{"compound": "ScZrFeRu", "space_group": "F-43m", "method": "DFT-r2SCAN", "volume [Å³ per atom]": 16.1}
{"compound": "ScHoK2S4", "space_group": "No. 10", "method": "DFT-r2SCAN", "volume [Å³ per atom]": 24.3}
{"compound": "SnCl4·5H2O", "space_group": "No. 15", "method": "r2SCAN+rVV10", "volume [Å³ per atom]": 12.2, "experiment": "volume 12.80 Å³/atom (diffraction)"}
{"compound": "PaCr2Li2O7", "space_group": "No. 8", "method": "r2SCAN+U", "volume [Å³ per atom]": 10.9}
{"compound": "IrNiMnV", "space_group": "No. 47", "method": "DFT-r2SCAN", "volume [Å³ per atom]": 12.8}
{"compound": "Na6O5PI", "space_group": "No. 216", "method": "DFT-r2SCAN", "volume [Å³ per atom]": 16.3}
{"compound": "Sn2CaF6", "space_group": "No. 2", "method": "r2SCAN+rVV10", "volume [Å³ per atom]": 16.0, "experiment": "volume 16.73 Å³/atom (diffraction)"}
{"compound": "ReHg2Br8", "space_group": "No. 12", "method": "r2SCAN+rVV10", "volume [Å³ per atom]": 30.5}
{"compound": "Fe15O16", "space_group": "No. 12", "method": "r2SCAN+U", "volume [Å³ per atom]": 10.6}
{"compound": "AlSnS2", "space_group": "I4/mcm", "method": "DFT-r2SCAN", "volume [Å³ per atom]": 23.9}
{"compound": "Sn3Mg6Ca2", "space_group": "No. 189", "method": "DFT-r2SCAN", "volume [Å³ per atom]": 26.9}
{"compound": "C10H13NO5", "space_group": "No. 2", "method": "r2SCAN+rVV10", "volume [Å³ per atom]": 8.6}
{"compound": "Nb2AuAgS4", "space_group": "No. 164", "method": "DFT-r2SCAN", "volume [Å³ per atom]": 18.9}
{"compound": "PuCa2SrO6", "space_group": "No. 146", "method": "DFT-r2SCAN", "volume [Å³ per atom]": 15.3}
{"compound": "RhPbAgF6", "space_group": "No. 102", "method": "DFT-r2SCAN", "volume [Å³ per atom]": 16.3}
{"compound": "InAu3Sr2Ge4", "space_group": "No. 115", "method": "DFT-r2SCAN", "volume [Å³ per atom]": 22.1}